DFT results

AgAuSe (Imma) | HSE06 hybrid DFT | theoretical energy band gap: 3.3 eV
CdCrF4 (P2_1/c) | r²SCAN+U | theoretical energy band gap: 0.8 eV
Na3Al(BO3)2 (P-3m1) | HSE06 hybrid DFT | theoretical energy band gap: 4.6 eV
Cs3Ag3Bi2 (I-43m) | HSE06 hybrid DFT | theoretical energy band gap: 0.5 eV
Ag3Hg2In3Te8 (P-4) | HSE06 hybrid DFT | theoretical energy band gap: 0.7 eV
Ho2TeS2 (Immm) | HSE06 hybrid DFT (remark: 4f levels left out) | theoretical energy band gap: 2.5 eV
GaAl3N4 (I-42m) | HSE06 hybrid DFT | theoretical energy band gap: 4.6 eV [expt.: Al0.75Ga0.25N (alloy, wurtzite, P63mc): band gap = 5.25 eV (film, 300 K, deep-UV photoluminescence)]
Cs5Pb3F15 (R3m) | r²SCAN+rVV10 | theoretical energy band gap: 2.0 eV